DFT results

ordered InSe$_{0.75}$S$_{0.25}$ in C2/m, monoclinic, two-dimensional (2D) nanosheet, 1L; LDA (remark: doubtful); ionization energy: 6.28 eV
zinc-blende BP in F$\bar{4}$3m, cubic, (110) surface plane, t$_{film}$ = 14.4 Å; HSE06; ionization energy: 6.05 eV
alpha-cristobalite SiO2 in P41212, (001) surface, 5.3 Å film; HSE06@PBE; ionization energy: 9.34 eV; vs measured: SiO2 (amorphous): ionisation energy = 9.4 eV
Al$_2$CS in P3m1, trigonal, (11$\bar{2}$0) surface plane, t$_{film}$ = 3.4 Å; PBE; ionization energy: 5.26 eV
orthorhombic GeS in Pnma, orthorhombic, two-dimensional (2D) nanosheet, 3L; HSE06@PBE; ionization energy: 5.29 eV; vs measured: GeS (orthorhombic (GeS-type, Pnma)): ionisation energy = 5.7 eV (photoemission)
tetragonal SrHfO$_3$ in I4/mcm, tetragonal, (100) surface plane, t$_{film}$ = 5.8 Å; PBE; ionization energy: 5.30 eV
SnF$_4$ in I4/mmm, tetragonal, two-dimensional (2D) nanosheet, 1L; LDA; ionization energy: 10.93 eV
Mg2ZnO3 in P-3m1, (10-10) surface, 7.8 Å film; PBE+D3(BJ); ionization energy: 3.98 eV
2H-WS$_2$, two-dimensional (2D) nanosheet, 1L; PW91; ionization energy: 5.75 eV; vs measured: WS2 (R3m): ionisation energy = 5.74 eV (film, 1 layer)
monoclinic CaC$_2$-II, (010) surface plane, t$_{film}$ = 6.1 Å; PBE0@PBE; ionization energy: 6.21 eV
BaZrO$_3$ in I4/mcm, tetragonal, (100) surface plane, t$_{film}$ = 6.0 Å; r2SCAN+D3(BJ)-ATM; ionization energy: 4.95 eV
ordered WS$_{1.5}$Se$_{0.5}$ in Cm, monoclinic, two-dimensional (2D) nanosheet, 2L; optB88-vdW (remark: doubtful); ionization energy: 4.82 eV